Calculated properties

Ni2AuCoSi4 in Pm, #6, -3% equibiaxial strain in (001), other strain components zero / PBEsol / nearest-neighbor distance averaged over all atoms 2.257 Å / shortest Au–neighbor distance in the first coordination shell 2.369 Å / d_max from Au to its first coordination shell 2.720 Å
Al2Ga3In3N8 in Cm, #8, ε_biax = +3% in the (100) plane / PBE0+D3(BJ)-ATM / theoretical minimum direct band gap 2.466 eV
Hf2Ti3C2N3 in I4/mmm, #139, ε_biax = +1.6% in the (001) plane / optB86b-vdW / volume per atom 11.0 Å³ per atom
SnSi2 in Imma, #74 / GFN1-xTB (tight binding) / bulk modulus B_0 79 GPa
AgCo in R-3m, #166 / PBE / volume per atom 14.6 Å³ per atom
NbO2 in P6_3/mmc, #194 / optB88-vdW / DOS near E_F (about ±0.2 eV) 0.770 states/eV per atom
MoZrHf2N4 in P4mm, #99, under 4 GPa pressure / r2SCAN / volume per atom 11.2 Å³ per atom
BaMgF2Cl2 in R-3m / PBE / heat of formation -2.46 eV/atom
Ni2PtCo2Fe5 in P4mm, #99 / rSCAN (remark: doubtful: it includes the strain energy of another functional's geometry) / heat of formation -0.13 eV/atom
rhombohedral GeTe, under 6 GPa pressure / LDA (remark: doubtful: differences from other cells or methods may come from unequal k-meshes, smearings or other settings; without LO-TO splitting) / top zone-centre optical mode 101 cm-1 [experiment: GeTe (rhombohedral, R3m) at ambient pressure: highest zone-centre phonon = 122 cm⁻¹ (A1 mode, Raman)]
ZrGeO4 in P4/mmm, #123, cell parameters taken from ZrNbO4 / PBEsol / theoretical VBM–CBM gap 0.00 eV
Sc3GaO6 in R-3, #148, under 12 GPa pressure / r2SCAN / volume per atom 10.8 Å³ per atom
Ti3TaSi4 in Pmmm, #47 / revTPSS / theoretical VBM–CBM gap 0.00 eV
PbB2SiO6 in R-3, #148 / MACE-MPA-0 (machine-learned potential) / volume per atom 10.6 Å³ per atom
GeSiS4 in I-4, #82 / PBEsol / unit-cell parameter a 5.542 Å / lattice parameter c 8.796 Å / ρ 2.815 g/cc / nearest-neighbor distance averaged over all atoms 2.151 Å / shortest Si–neighbor distance in the first coordination shell 2.135 Å / d_max from Si to its first coordination shell 2.135 Å
AgLi2Sb in Cmcm, #63 / PBE / lowest ω_opt(Γ) (< 0 if imaginary) 29.23 cm-1
Co4Na4PAs3 in Pmm2, #25 / PBEsol / volume per atom 16.7 Å³ per atom
MnGeO3 ilmenite, uniaxial strain ε = -3.6% along [0001] / r2SCAN / volume per atom 10.2 Å³ per atom [experiment: unstrained MnGeO3 (Pbca): volume = 12.20 Å³/atom (diffraction)]
ZnMg3S4 in Pm-3m, #221 / GW (G0W0 from PBE) (remark: doubtful: the step to a band edge, which was taken from another method's bands, may not hold here) / theoretical minimum direct band gap 1.367 eV
HgZnSeTe in R3m, #160 / Stillinger-Weber (force field) / bulk modulus B_0 56 GPa
NbBiPb2O6 in Amm2, #38 / PBEsol / CBM effective mass 0.55 mₑ
ScSb3Se2Te4 in Pm, #6 / PET-OMat-S+D3(BJ) (machine-learned potential) / bulk modulus B_0 37 GPa
Gd2O3 in P6/mmm, #191 / r2SCAN / magnetic moment per atom 2.80 μB/atom
B20 OsSi / PET-OMat-S (machine-learned potential) / volume per atom 13.8 Å³ per atom [experiment: volume = 13.22 Å³/atom (diffraction)]
Ta3ZrSi2 in Pmc2_1, #26, ε_biax = +3% in the (001) plane / PBEsol / volume per atom 17.2 Å³ per atom
Na5LiSe6 in Amm2 / PET-OMat-S (machine-learned potential) (remark: doubtful) / volume per atom 25.5 Å³ per atom
CrBiO4 in Cmcm / PBE / magnetic moment per atom 0.17 μB/atom
Sn3MgO4 in P4mm, #99 / optB88-vdW / theoretical VBM–CBM gap 1.35 eV
ZnSe, ε_biax = +3% in the (111) plane / PBEsol+D3 / theoretical VBM–CBM gap 0.76 eV [experiment: unstrained ZnSe (F-43m): band gap = 2.7 eV (bulk)]
BiZnBa2Sb in Ima2, #46, ε_biax = +2.4% in the (100) plane / GLLB-SC / theoretical minimum direct band gap 1.010 eV
Co in Fm-3m, #225 / PBE / DOS near E_F (about ±0.2 eV) 1.178 states/eV per atom / ⟨v_F⟩ 3.730 10⁵ m/s / spin polarization around the Fermi energy -73.53 % / maximum atom-resolved spin moment 1.738 Bohr magnetons [experiment: Co (cubic close-packed (fcc), nanocrystalline, Fm-3m): ordered moment = 1.8 μB (film, 21.6 nm, for Co, 300 K, SQUID magnetometry)]
elpasolite LaLiCs2Cl6, under 2 GPa pressure / PBE (remark: without LO-TO splitting) / top zone-centre optical mode 288 cm-1